Calculated properties

- L10 PdAu, In-on-Pd substitution, 1 of 16 replaced: DFT-PBEsol lattice parameter a 2.826 Å, c lattice constant 3.968 Å, avg. dopant–NN distance (12 neighbors) 2.833 Å, relative variation of the volume per atom 0.806 %
- ordered Zr0.5Ti0.5N (P4/mmm, tetragonal): DFT-PBE average DOS within approximately ±0.2 eV of the Fermi level 0.409 states/eV per atom, mean magnitude of the group velocity on the Fermi surface 7.403 10⁵ m/s
- Fe3Sn (Fm-3m): DFT-PBEsol V/N 13.0 Å3/atom; vs experiment: Fe3Sn (P63/mmc): volume = 13.98 Å³/atom (diffraction)
- ordered Sc0.75Al0.25N (C2/m, monoclinic): DFT-r2SCAN lattice parameter a 10.31 Å, b lattice parameter 3.113 Å, c lattice constant 5.414 Å, ∠(a, c) of the conventional cell 99.63 deg
- CaZnF4 (Cmmm, orthorhombic), Ag-on-Ca substitution, 1 of 4 replaced: DFT-PBEsol lattice parameter a 6.947 Å, b lattice parameter 7.088 Å, c lattice constant 3.296 Å, avg. dopant–NN distance (6 neighbors) 2.210 Å, relative variation of the volume per atom -0.540 %
- ordered Ga0.8Al0.2P (R3m, rhombohedral): PET-MAD-S 1.6+D3(BJ) (machine-learned potential) VRH shear modulus G 49.66 GPa, Young's modulus E in the Hill approximation 123.9 GPa, elastic modulus C11 157.9 GPa, elastic modulus C12 48.49 GPa, elastic modulus C13 38.35 GPa, elastic modulus C33 169.2 GPa
- La2YLuO6 (P3m1, trigonal), (11-20)-oriented surface, slab thickness = 3.8 Å: DFT-PBE calculated smallest valence-to-conduction band gap at the same k-point 2.762 eV
- Mo3Ni (Pm-3m), (111) surface, 6.6 Å film: DFT-PBEsol ⟨dNN⟩ 2.638 Å, vertical distance between the film's topmost and bottommost nuclei 4.287 Å, minimum nearest-neighbour distance 2.627 Å
- Ba3TaTi2O9 (P4/mmm, tetragonal), neutral O vacancy (site 4 of 4), 30-atom supercell: DFT (LDA) average DOS within approximately ±0.4 eV of the Fermi level 0.320 states/eV per atom
- InGaAlAs3 (Imm2, orthorhombic), (100)-oriented surface, slab thickness = 8.2 Å: SCAN valence band maximum below the vacuum level 5.21 eV
- C15 CaAl2 (Fd-3m): DFT-PBE average DOS within approximately ±0.4 eV of the Fermi level 0.513 states/eV per atom
- Sn2H, ultrathin sheet: DFT-PBEsol valence band maximum below the vacuum level 4.57 eV
- Si2CGe (P3m1, trigonal), (11-20)-oriented surface, slab thickness = 5.1 Å: DFT-PBEsol ⟨dNN⟩ 1.988 Å, vertical distance between the film's topmost and bottommost nuclei 4.580 Å, minimum nearest-neighbour distance 1.791 Å
- TaNbC (P3m1, trigonal), (11-20)-oriented surface, slab thickness = 6.2 Å: DFT-PBEsol surface energy 3.63 J/m²
- HfC (P6_3mc, hexagonal), neutral Hf vacancy (site 1 of 2), 32-atom supercell: vdW-DF (remark: doubtful: the moment doesn't fit the electron count, so bands are partly filled on this k-mesh) net spin magnetization integrated over the cell 1.123 μB, highest spin magnetic moment among all atomic sites 0.297 μB
- eta-AuSn4 (Ccce), (110) surface, 8.6 Å film: DFT-r2SCAN average DOS within approximately ±0.2 eV of the Fermi level 0.441 states/eV per atom
- ordered Hf0.5Zr0.5SiO4 (I-4m2, tetragonal): DFT-PBEsol ΔE_mix vs. I41/amd ZrSiO4 and I41/amd HfSiO4 0.502 meV/atom
- Ta2WMo (C2/m): DFT-PBEsol E_f -0.08 eV atom⁻¹
- ordered Bi2S1.5Se1.5 (Pm, monoclinic), Si-on-Bi substitution (site 7 of 8), 1 of 16 replaced: rVV10 calculated widest gap in the density of states around EF 0.954 eV, calculated energy of the lowest unoccupied state relative to the highest occupied state 0.000 eV
- HfZrS6, sheet: DFT-PBE (remark: doubtful: it includes the strain energy of another functional's geometry) E_f -1.22 eV atom⁻¹
- In2GaSbAs2 (P3m1, trigonal), neutral Sb vacancy (next to 3 Ga and 1 In), 36-atom supercell: r²SCAN+rVV10 highest spin magnetic moment among all atomic sites 0.071 μB
- CoCu (P-6m2, hexagonal): DFT-PBEsol lattice parameter a 2.454 Å, c lattice constant 4.175 Å
- TaTiSi2 (Pmc2_1, orthorhombic), (010)-oriented surface, slab thickness = 10.0 Å: DFT-PBE electronic DOS g(EF) 0.501 states/eV per atom
- HfZr5N6 (C2/m), (010) surface, 4.8 Å film: PET-OMAD-S (machine-learned potential) surface energy 2.88 J/m²
- MnP-type PtSi, (100)-oriented surface, slab thickness = 16.8 Å: DFT (LDA) E_vac − EF 5.21 eV; vs experiment: PtSi (Pnma): work function = 5.4 eV (300 K)
- Mn2FeCo2Ni7 (Pm, monoclinic): MACE-MPA-0 (machine-learned potential) V/N 11.3 Å3/atom
- HfZrSeS3O2, sheet, under -2% of biaxial strain in its plane: DFT-r2SCAN calculated widest gap in the density of states around EF 1.214 eV, calculated energy of the lowest unoccupied state relative to the highest occupied state 1.214 eV
- ordered WSe1.5Te0.5 (Pmn2_1, orthorhombic), ultrathin sheet, 2 layers thick: rev-vdW-DF2 (remark: doubtful) electron affinity 3.60 eV
- NaAlSTe (Pmm2), As substituting for Te, 1 in 8: DFT-PBEsol (remark: doubtful) substitution energy 0.50 eV
- ordered Hf0.5Zr0.5NCl (R3m, rhombohedral), ultrathin sheet, layer count 1: DFT-PBEsol (remark: doubtful) valence band maximum below the vacuum level 6.86 eV
- orthorhombic perovskite SrZrO3 (Pnma, orthorhombic), (100)-oriented surface, slab thickness = 5.9 Å: DFT-HSE06 electron affinity 1.50 eV
- GaAl2P3 (P3m1), (11-20) surface, 9.7 Å film: DFT-PBE electron affinity 4.61 eV